How well do first-principles methods describe Cr(C3H6O)2(SCN)2 (P-1)?

Volume. Calculations give 11.19 Å³/atom with r2SCAN+rVV10. Experiment gives 11.87 Å³/atom (121 K, diffraction).